{"formula": "Fe₅Co₃", "sg": "Im3̄m, No. 229", "xc": "r2SCAN", "magnetic moment [μB/atom]": 2.4}
{"formula": "Ag₂Al₂SeS₃", "sg": "C2, No. 5", "xc": "r2SCAN+rVV10", "D_calc [g/cc]": 4.25, "signed distance to the hull of all other phases (positive above) [meV/atom]": 3, "E_coh [eV per atom]": 4.07}
{"formula": "Rb₂PtAs₂", "sg": "Cmcm, No. 63", "xc": "r2SCAN+rVV10", "atomic volume [Å³ per atom]": 30}
{"formula": "G-phase Hf₆Co₇Al₁₆(331)", "xc": "r2SCAN", "surface energy γ [J m⁻²]": 2.2}
{"formula": "Mg₃Ag₄In", "sg": "R3̄m, No. 166", "xc": "r2SCAN", "magnetic moment [μB/atom]": 0.0}
{"formula": "ScHf₃N₄", "sg": "Pm3̄m, No. 221", "xc": "r2SCAN+rVV10", "magnetic moment [μB/atom]": 0.0}
{"formula": "CuTa₂Te₄", "sg": "Pm, No. 6", "xc": "r2SCAN+rVV10", "B0 [GPa]": 70}
{"formula": "Sc₄Al₂O", "sg": "I4/mmm, No. 139", "xc": "r2SCAN", "D_calc [g/cc]": 3.06, "signed distance to the hull of all other phases (positive above) [meV/atom]": 119, "E_coh [eV per atom]": 4.87, "density of states at the Fermi level [per eV per atom]": 0.17}
{"formula": "Hf₂NbC₃", "sg": "Pnma, No. 62", "xc": "r2SCAN", "B0 [GPa]": 268}
{"formula": "RhSn", "sg": "P213", "case": "(110) surface", "xc": "r2SCAN", "work function φ [eV]": 4.7}
{"formula": "CuAl2-type Ta₂Ni", "xc": "r2SCAN", "ΔEf [eV per atom]": -0.3}
{"formula": "chalcopyrite AgInTe₂(110)", "xc": "RPBE", "remark": "relaxed again to a volume 10% larger than its try's", "RPBE adsorption energy of C [eV]": 5.53}
{"formula": "TiMn₆Ge₆", "sg": "P6/mmm, No. 191", "xc": "r2SCAN", "ΔEf [eV per atom]": -0.2}
{"formula": "LiNpO₄", "sg": "P2₁/c, No. 14", "xc": "r2SCAN", "computed Eg^dir [eV]": 1.52}
{"formula": "ordered Ga₀.₅Al₀.₅Sb", "sg": "I4̄2d, No. 122", "xc": "r2SCAN+rVV10", "D_calc [g/cc]": 4.90, "signed distance to the hull of all other phases (positive above) [meV/atom]": 3, "E_coh [eV per atom]": 3.31}
{"formula": "Sr5In2Bi6", "sg": "Pbam", "case": "(120) surface", "xc": "r2SCAN+rVV10", "work function φ [eV]": 3.5}
{"formula": "Ca2Ta2O7", "sg": "Fd-3m", "xc": "the study of doping limits (r2SCAN, against HSE06's band edges)", "n-type pinning energy below the CBM [eV]": 0.31, "p-type doping limit above the VBM [eV]": 0.74}
{"formula": "orthorhombic MgSiN2", "sg": "Pna21", "xc": "HSE06", "computed Eg^dir [eV]": 6.02, "experimental value": "MgSiN2 (Pna21): smallest direct gap 6.35 eV (film, optical transmittance)"}
{"formula": "SrCoRuO₅", "sg": "P2₁/c, No. 14", "xc": "r2SCAN", "B0 [GPa]": 117}
{"formula": "Sc6In2O", "sg": "P-3m1", "xc": "r2SCAN+rVV10", "D_calc [g/cc]": 4.77, "signed distance to the hull of all other phases (positive above) [meV/atom]": -4, "E_coh [eV per atom]": 4.81, "density of states at the Fermi level [per eV per atom]": 0.53}
{"formula": "AgC₃O₃N₂H₃S", "sg": "P2₁/c, No. 14", "xc": "a fit to the RPA's screening (on r2SCAN's bands)", "screening parameter [Å⁻¹]": 1.36}
{"formula": "La₂MgNi₂(301)", "sg": "P4/mbm, No. 127", "case": "no spin", "xc": "r2SCAN", "remark": "perhaps lowered by a distortion", "surface energy γ [J m⁻²]": 0.9}
{"formula": "LuAcO3", "sg": "Pnma", "xc": "r2SCAN", "magnetic moment [μB/atom]": 0.0}
{"formula": "Ca3Ag3In8", "sg": "Immm", "xc": "r2SCAN", "B0 [GPa]": 54}